MACE-MPA-0 (machine-learned potential) gives monoclinic NaGaSe₂O₈ (C2/m) an energy of formation of -1.23 eV per atom.
HISS gives tetragonal MgScSi₂ (P4/mmm) (on the lattice of MgScGe2) a calculated band gap of 0.00 eV.
r2SCAN meta-GGA gives monoclinic La₄O₂TeS₃ (Cm) a volume of 24.2 Å³ per atom.
GGA-PBEsol gives IrAlF6 (R-3) a shear modulus (Hill average) of 40.48 GPa, a Young's modulus (Hill average) of 94.46 GPa, an elastic constant C11 of 92.49 GPa, an elastic constant C12 of -4.45 GPa and an elastic constant C13 of 42.27 GPa.
SevenNet-0 (machine-learned potential) gives rhombohedral ordered Mg₀.₄Cd₀.₆Se₀.₆Te₀.₄ (R3m) (-3.6% uniaxial strain along [0001]) an energy relative to the unstrained cell of 6.000 meV/atom and a uniaxial stress, positive in tension of -1.678 GPa.
MS-B86bl predicts that rhombohedral Ca₂RhPt₃ (R3̄m) (+4.5% shear strain between [1-100] and [0001]) has a density of states within about 0.2 eV of the Fermi level of 0.422 states/eV per atom, an energy relative to the unstrained cell of 8.082 meV/atom and a shear stress of 3.125 GPa.
When unstrained BN (3-layer polytype, R3m) is measured, the optical gap is 5.95 eV (8 K, micro-photoluminescence). TPSSh predicts that r-BN (R3m) (+3% uniaxial strain along [11-20], other dimensions held) has a calculated band gap of 4.85 eV.
GGA-PBEsol predicts that orthorhombic CaZrNb₂B₈ (Immm) (remark: without LO-TO splitting) has a top optical phonon of 798 cm⁻¹.
HSE06 hybrid DFT predicts that tetragonal Fe₂CoPt₂Ni (P4mm) (remark: doubtful: the cell isn't fully relaxed) has a net moment of 1.72 μB per atom.
HSE06 hybrid DFT gives orthorhombic Sc₄Bi₃Te (Cmmm) a calculated band gap of 0.00 eV.
SOGGA11 gives tetragonal Sn₂C (I4̄m2) a volume of 21.7 Å³ per atom.
Measurements on unstrained ZrS2 (1T trigonal (phase I), P-3m1) find a highest zone-centre phonon of 332.7 cm⁻¹ (powder, Raman scattering). rev-vdW-DF2 predicts that hexagonal ZrS₂ (zirconium disulfide) (P6₃mc) (-3% biaxial strain in the (0001) plane) (remark: without LO-TO splitting) has a top optical phonon of 362 cm⁻¹.
GGA-PBEsol gives tetragonal IrPtRu₂Ni₄Si₄ (I4mm) a net moment of 0.03 μB per atom.
mBEEF predicts that rhombohedral CaMgS₂ (R3̄m) has a volume of 20.5 Å³ per atom.
r2SCAN meta-GGA predicts that Ba2Bi3 (Immm) (+2% biaxial strain in the (001) plane) has a density of states within about 0.2 eV of the Fermi level of 0.470 states/eV per atom, an energy relative to the unstrained cell of 7.802 meV/atom and a mean in-plane stress, positive in tension of 1.513 GPa.
HSE06 hybrid DFT predicts that YPt2Zn (I4/mmm) has a calculated band gap of 0.00 eV.
HSE06 hybrid DFT predicts that tetragonal K₂Mg₂PBi (P4mm) has a calculated smallest direct gap of 1.357 eV.
r2SCAN meta-GGA predicts that hexagonal Zn₄Pt₂GaSi (P6̄m2) has an energy of formation of -0.42 eV per atom.
OFR2 gives tetragonal CaRh₂GaSi (I4mm) an energy of formation of -0.86 eV per atom.
GGA-PBEsol predicts that orthorhombic NaH₂N (Pmmn) has a mean electronic relative permittivity of 3.007 and a long-wavelength refractive index (mean over directions) of 1.734.
GGA-PBEsol predicts that trigonal Al₆PAs₂Sb₃ (P3m1) (-1.5% biaxial strain in the (0001) plane) has a lowest optical phonon at the zone centre (negative if imaginary) of 33.42 cm⁻¹, a mean lattice thermal conductivity at 300 K of 16.63 W/(m K), a lattice thermal conductivity across the c axis at 300 K of 19.65 W/(m K) and a mean lattice thermal conductivity at 300 K with a single isotope of each element of 16.77 W/(m K).
vdW-DF-cx gives trigonal Ti₆CN₅ (P3̄1m) a calculated band gap of 0.00 eV.
MACE-MPA-0 (machine-learned potential) gives rhombohedral Sc₂Au₃In₂ (R3̄m) an elastic constant C44 of 11.14 GPa, a Poisson's ratio (Hill average) of 0.389, a longitudinal speed of sound in a polycrystal of 3.050 km/s, a transverse speed of sound in a polycrystal of 1.299 km/s and an elastic Debye temperature of 157.0 K.
WC predicts that monoclinic ordered Nb₂Mo₀.₅W₀.₅CN₂ (Cm) has a calculated band gap of 0.00 eV.